First-principles data

## MnP-type iron monoarsenide
r2SCAN results
bulk modulus: 95 GPa
measured: bulk modulus 113.5 GPa (orthorhombic MnP-type, powder, 300 K, x-ray diffraction in diamond anvil cell)

## TlGdSe4 in P4/nbm
HSE06 results
calculated band gap: 1.13 eV

## triclinic C₁₈H₁₂F₃NO₃ in P1̄
r²SCAN+rVV10 shifted to the HSE06 gap results
refractive index at long wavelengths: 1.79
electronic permittivity: 3.20
refractive index at 589 nm: 1.87
birefringence at long wavelengths: 0.395
birefringence at 589 nm: 0.517
Abbe number: 11

## orthorhombic AuGaY₂ in Amm2
r2SCAN results
permittivity at 633 nm (ε1): -2.1
permittivity at 633 nm (ε2): 17

## tetragonal Hg₄I₅Pa in I4/m
r²SCAN+rVV10 results
calculated least direct gap: 0.66 eV
calculated band gap with spin-orbit coupling: 0.45 eV

## monoclinic Ca₃Rh₂Zn₄ in C2/m
r2SCAN results
field gradient Vzz (Rh): 4.46 ×10²¹ V/m²
field gradient's asymmetry (Rh): 0.02

## monoclinic Br₄Cl₂K₂Mn in C2/m
r²SCAN+U+rVV10 results
mean electron mass: 2.10 m_e

## cubic Cr₂RuV in F4̄3m, Mössbauer hyperfine parameters of 99Ru
r2SCAN results
isomer shift against Ru metal (Ru): 0.13 mm/s
quadrupole coupling (Ru): 0.00 mm/s